First-principles data

1. ScN (space group P6_3mc), on the lattice of GaN: r²SCAN (remark: without LO-TO splitting) highest phonon wavenumber at q = 0 (without LO–TO splitting) 748 cm⁻¹; vs observed: ScN (Fm-3m): highest zone-centre phonon = 340.7 cm⁻¹ (film, spectroscopic ellipsometry)
2. W3NbS8 (space group P-6m2): GFN1-xTB (tight binding) (remark: without LO-TO splitting) highest phonon wavenumber at q = 0 (without LO–TO splitting) 446 cm⁻¹
3. HfNbC2 (space group P4/mmm), +1.5% biaxial strain in the (001) plane: GGA-PBEsol (remark: without LO-TO splitting) highest phonon wavenumber at q = 0 (without LO–TO splitting) 638 cm⁻¹
4. InGa2As3 (space group I-4m2), -0.8% biaxial strain in the (001) plane: GGA-PBEsol (remark: without LO-TO splitting) highest phonon wavenumber at q = 0 (without LO–TO splitting) 254 cm⁻¹